Computed values

Q: What does PBEsol give for NbVO5 in Cm?
A: The formation energy is -2.5 eV per atom.

Q: What does r2SCAN give for CoNiP$_{2}$ in P4/mmm (remark: doubtful: it includes the strain energy of another functional's geometry)?
A: The formation energy is 0.1 eV per atom.

Task: estimate the r2SCAN+rVV10 result for Pb2ZrTiO6 in Pmm2 (started as Pmm2) (remark: doubtful: it includes the strain energy of another functional's geometry).
Answer: formation energy -2.7 eV per atom

Q: What does PET-MAD-S 1.6 (machine-learned potential) give for YInN$_{2}$ in P4/nmm?
A: The formation energy is -1.0 eV per atom.

Task: estimate the RPBE result for LiGa in Fd-3m.
Answer: formation energy -0.3 eV per atom
In the lab, it shows a formation enthalpy of -69 kJ/mol (by direct reaction calorimetry).

Q: What does optB88-vdW give for Cu$_{4}$As$_{2}$Se in P-6m2?
A: The formation energy is 0.2 eV per atom.

Q: What does PBE give for HfTaSiGe in Pm (remark: doubtful: it includes the strain energy of another functional's geometry)?
A: The formation energy is -0.4 eV per atom.

Q: What does PBEsol give for TiPdAgGa in F-43m?
A: The formation energy is -0.3 eV per atom.

Task: estimate the optB88-vdW result for ordered Ga$_{0.5}$Al$_{0.5}$Se$_{0.5}$S$_{0.5}$ in P3m1 (remark: doubtful: it includes the strain energy of another functional's geometry).
Answer: formation energy -0.8 eV per atom

Task: estimate the PET-OMAD-S (machine-learned potential) result for hexagonal GST-147 (remark: doubtful: it includes the strain energy of another functional's geometry).
Answer: formation energy -0.1 eV per atom
In the lab, it shows a formation enthalpy of -135.32 kJ/mol (layered tetradymite-like, 298 K, silver-saturated, extrapolated from 455-505 K, EMF of galvanic cells).

Task: estimate the WC result for LaAu$_{2}$ in P6/mmm.
Answer: formation energy -0.8 eV per atom

Q: What does PBEsol give for AgPd$_{2}$Ge in Fm-3m?
A: The formation energy is -0.3 eV per atom.

Q: What does SevenNet-l3i5 (machine-learned potential) give for rhombohedral double perovskite Ba$_{2}$BiTaO$_{6}$?
A: The formation energy is -2.5 eV per atom.

Task: estimate the rev-vdW-DF2 result for TiTaNbC$_{3}$ in P-3m1 (P-3m1-type order, 33% pairs of dissimilar atoms).
Answer: formation energy -0.8 eV per atom

Task: estimate the PBE+D3(BJ) result for SrIn$_{4}$ in I4/mmm (remark: doubtful: it includes the strain energy of another functional's geometry).
Answer: formation energy -0.3 eV per atom

Task: estimate the PBE result for Dy$_{9}$Co$_{2}$As$_{4}$ in P4/mbm.
Answer: formation energy -0.8 eV per atom

Q: What does PET-OMat-S (machine-learned potential) give for ordered GaAs$_{0.75}$P$_{0.25}$ in Pmm2?
A: The formation energy is -0.3 eV per atom.

Task: estimate the PBEsol result for SnPbSi in Cm (remark: doubtful: it includes the strain energy of another functional's geometry).
Answer: formation energy 0.3 eV per atom

Task: estimate the PBEsol result for ordered Mo$_{0.5}$W$_{0.5}$ in P3m1.
Answer: formation energy 0.4 eV per atom

Q: What does revTPSS give for Ta$_{3}$Mo$_{3}$Ga$_{2}$C$_{4}$ in P3m1 (remark: doubtful: it includes the strain energy of another functional's geometry)?
A: The formation energy is -0.5 eV per atom.

Q: What does rVV10 give for Hf$_{3}$N$_{4}$ (hafnium(IV) nitride) in I-43d (remark: doubtful: it includes the strain energy of another functional's geometry)?
A: The formation energy is -1.6 eV per atom.

Q: What does PBEsol give for Pb2SnTiSe6 in Pmm2 (remark: doubtful: it includes the strain energy of another functional's geometry)?
A: The formation energy is -0.4 eV per atom.

Q: What does PBEsol give for NiFe in Pmm2?
A: The formation energy is 0.0 eV per atom.

Q: What does PBE give for ordered InGa$_{0.5}$Al$_{0.5}$S$_{3}$ in R3 (remark: doubtful: it includes the strain energy of another functional's geometry)?
A: The formation energy is -0.6 eV per atom.